Simulation summary

- Ca₄Ni₄Al (C2/m): HISS volume per atom 20.6 Å³ per atom
- cubic potassium hexachlorostannate (Fm-3m): AM05 volume per atom 29.7 Å³ per atom [experimental value: volume 27.64 Å³/atom (diffraction)]
- YLu₂Au₃ (P4/mmm): PBEsol volume per atom 21.5 Å³ per atom
- nitrosyl chloride (Pnma), under 4 GPa: rVV10 volume per atom 15.1 Å³ per atom
- Fe₂Rh₅Pt (I4/mmm), ε_biax = +3% in the (001) plane: PBEsol volume per atom 13.8 Å³ per atom
- Be₂Sn₂P₃As (C2): HSE06 volume per atom 20.2 Å³ per atom
- Ba4Hg2AsP3 (P1), P1 order with 44% unlike pairs: MACE-MPA-0 (machine-learned potential) volume per atom 31.8 Å³ per atom
- Ti₆CoPd (Pm-3): HSE06 volume per atom 15.2 Å³ per atom